Computed values

compound  space group  case  functional  volume [Å³/atom]  experiment
trigonal tellurium  -  (0001) biaxial strain, ε = -1.5%  PET-OMat-S+D3(BJ) (machine-learned potential)  32.4  unstrained Te (P3221): volume = 33.77 Å³/atom (diffraction)
wurtzite boron phosphide  -  -  WC  11.6  BP (F-43m): volume = 11.68 Å³/atom (diffraction)
ScYAl2O6  R32  at 4.5 GPa  PBEsol  9.5  -
MgTiO3 (magnesium titanate)  C2/m  -  r2SCAN  10.4  MgTiO3 (R-3): volume = 10.25 Å³/atom (diffraction)
ordered Zr0.5Ti0.5Ir2  F-43m  at 15 GPa  PBEsol  15.3  -
VW3  Cmmm  -1% biaxial strain in the (001) plane  PBEsol  14.9  -
ordered Sn0.125Si0.375Ge0.5  Amm2  +2.4% [010] uniaxial strain  MACE-MPA-0 (machine-learned potential)  23.6  -
hexagonal cadmium telluride  -  -  LDA  33.6  CdTe (F-43m): volume = 34.01 Å³/atom (diffraction)
AsTaO4  Cmmm  -  MACE-MPA-0 (machine-learned potential)  12.5  -
ordered In0.5Sc0.5N  P3m1  -2% [1-100] uniaxial strain  rev-vdW-DF2  15.1  -
La3Sn4  Cmcm  -0.75% uniaxial strain along [010]  PBE  31.3  -
BaSrTi2O6 (BST50)  P4mm  -  r2SCAN  12.4  -
Li2TaNbO6  R-3  (0001) biaxial strain, ε = -1.2%  MACE-MPA-0 (machine-learned potential)  10.9  -
Ba2SnTiO6  P4/mmm  at 6 GPa  rigid-ion Morse (force field)  13.0  -
LaYO3 (lanthanum yttrium oxide)  P3m1  -  AM05  14.8  -
HfZrTi2O8  Imm2  (001) biaxial strain, ε = +1.6%  PBEsol  11.7  -
Fe3Co10Pd  P3m1  -  PBEsol  10.9  -
PbSn  R-3m  -  PET-OMat-S (machine-learned potential)  30.1  -
PbZrO3  Pnma  -  SevenNet-l3i5 (machine-learned potential)  14.6  PbZrO3 (Pbam): volume = 14.25 Å³/atom (300 K, diffraction)
ordered AlP0.5As0.5  R3m  (0001) biaxial strain, ε = -3%  PBE  21.2  -
CsCl-type AlRu  -  -  PBEsol  13.2  volume = 13.39 Å³/atom (diffraction)
ZrW4N5  I4/m  -  optB88-vdW  11.0  -
LiCo6P4  P-6m2  -  MACE-MPA-0 (machine-learned potential)  11.2  -
Sr4Cd4Pb3Te3  Cm  -  PBE  34.1  -